We ran PBEsol+U on CuBOSe (Cc) and found that its theoretical smallest direct gap is 1.839 eV. We ran HSE06 on SrGe2Bi (P4/mmm) and found that its bulk modulus is 48 GPa. When the V-In compound V3In (Pm-3n) (at 6 GPa) is calculated with SG4, the lowest optical phonon at the zone centre (negative if imaginary) is 87.26 cm⁻¹. We ran LDA on Ge3SnS3Se (R3m) (remark: doubtful: it includes the strain energy of another functional's geometry) and found that its energy of formation is -0.3 eV/atom. When the Co-Zn compound Co3Zn (P4/mmm) is calculated with LDA, the density of states within about 0.2 eV of the Fermi level is 1.246 states/eV per atom, the mean Fermi velocity is 2.453 10⁵ m/s, the spin polarisation near the Fermi level is -65.02 % and the largest spin moment on one atom is 1.607 μB. When Sr2HfSe4 (I4/mmm) is calculated with MVS, the hole mass (harmonic mean over directions) is 0.689 m_e. When the Ni-Pd-Ga-Al compound NiPdGaAl (F-43m) is calculated with optB88-vdW, the volume is 14 Å³/atom. We ran r2SCAN on Ga2Sb (gallium antimonide) (P63/mmc) (+2.4% uniaxial strain along [0001], other dimensions held) and found that its lowest optical phonon at the zone centre (negative if imaginary) is -71.93 cm⁻¹. When Cu2ZnSnS4 (copper zinc tin sulfide) (I-42m) (+2.25% uniaxial strain along [100], other dimensions held) is calculated with PET-OMat-S (machine-learned potential), the lowest optical phonon at the zone centre (negative if imaginary) is 72.26 cm⁻¹. When SrO (Fm-3m) is measured, the highest zone-centre phonon is 227 cm⁻¹ (infrared dielectric response). When rock-salt SrO (Fm-3m) is calculated with r2SCAN (remark: without LO-TO splitting), the top optical phonon is 217 cm-1. As measured, Ca2SiO4 (P21/c) has a volume of 12.33 Å³/atom (diffraction). We ran HSE06 on K2NiF4-type Ca2SiO4 and found that its volume is 11 Å³/atom. When Hf2SnS4Se2 (Cm) is calculated with SevenNet-0+D3(BJ) (machine-learned potential), the lowest optical phonon at the zone centre (negative if imaginary) is 51.34 cm⁻¹.